DFT results

Within GGA-PBEsol, orthorhombic CoPt (space group Amm2) is found to have a DOS within ~0.2 eV of EF of 0.894 states/eV per atom, a spin polarisation of the electronic states near the Fermi level of -62.80 % and a maximum site-projected spin moment of 1.888 μ_B. Measurements on CoPt (CuAuI type, P4/mmm) find an ordered moment of 1.6 μB (for Co, ordered). cubic F6HfNb (space group Fm-3m) ((111) biaxial strain, ε = +1%) was studied in GGA-PBEsol, where its DOS within ~0.2 eV of EF equals 1.220 states/eV per atom, its strain energy Es equals -0.081 meV/atom and its average in-plane stress (tensile positive) equals -0.055 GPa. Within GGA-PBEsol, CdZn4S2Se3 (space group Imm2) (-3% biaxial strain in the (100) plane, other dimensions held) is found to have a directional harmonic mean hole mass ⟨1/mh*⟩⁻¹ of 0.273 mₑ and an average in-plane stress (tensile positive) of -5.327 GPa. AuGe4BiSb4 (space group P2) (at 3 GPa) was studied in WC, where its DOS within ~0.2 eV of EF equals 0.451 states/eV per atom. Within r2SCAN+D3(BJ), monoclinic C2H8NO2P (space group P2_1/c) is found to have an atomic volume of 8.2 A^3/atom. Within HISS, tetragonal ordered In0.8Ga0.2Sb (space group I-4) is found to have a calculated lowest direct bandgap of 0.786 eV and a directional harmonic mean hole mass ⟨1/mh*⟩⁻¹ of 0.088 mₑ. As measured, In0.8Ga0.2Sb (alloy, F-43m) has a band gap of 0.23 eV (polycrystal, 300 K, electrical and optical). Within PET-OMat-S (machine-learned potential), Cu2Ag (space group P63/mmc) is found to have a formation energy from the elements of 0.18 eV atom⁻¹. Within MACE-MPA-0 (machine-learned potential), cubic Ir2MnSn (space group Fm-3m) is found to have a minimum optical phonon frequency ω_min at the Γ point (imaginary modes negative) of 107.1 cm⁻¹. Within GGA-PBEsol, tetragonal ordered Cs0.5K1.5S (space group P-4m2) (lattice fixed to that of CsRb3S2) is found to have a Debye characteristic temperature from elastic data of 157.8 K. Ti3Ir (space group Immm) was studied in r²SCAN, where its atomic volume equals 15.6 A^3/atom. In the lab, Ti3Ir (Pm-3n) shows a volume of 15.71 Å³/atom (diffraction). Within HSE06+D3(BJ), monoclinic C7H5BrO2 (space group P2_1) (remark: doubtful) is found to have a directional harmonic mean hole mass ⟨1/mh*⟩⁻¹ of 2.389 mₑ. rhombohedral ordered Cd0.25Mg0.75S0.75Te0.25 (space group R3m) was studied in GGA-PBEsol, where its volumetric mass density equals 3.344 g/cm³, its mean NN distance equals 2.513 Å, its unit-cell parameter a equals 8.329 Å, its c-axis length equals 10.14 Å and its average of the 4 shortest interatomic distances from the Mg site equals 2.532 Å. tetragonal MoNb2Si2 (space group P4/mbm) was studied in HSE, where its calculated bandgap energy equals 0.00 eV. Within ωB97X, rhombohedral AlInTe3 (space group R3m) is found to have a calculated lowest direct bandgap of 5.601 eV. Within MACE-MPA-0+D3(BJ) (machine-learned potential), tetragonal HfO4Sr2 (space group I4/mmm) (pressurized to 15 GPa) is found to have an isotropic shear modulus μ (Hill approximation) of 86.09 GPa, a Hill-averaged Young's modulus of 225.5 GPa, an elastic tensor component C11 of 391.8 GPa, an elastic tensor component C12 of 82.82 GPa, an elastic tensor component C13 of 122.2 GPa and an elastic tensor component C33 of 341.9 GPa. coesite (O2Si) (space group C2/c) ((100) biaxial strain, ε = -2%) was studied in r²SCAN, where its CBM effective mass equals 0.47 mₑ. Experiment gives O2Si (amorphous) an electron mass of 0.5 m_e (film, tunnelling effective mass, thermally grown thin oxide, Fowler-Nordheim tunnelling).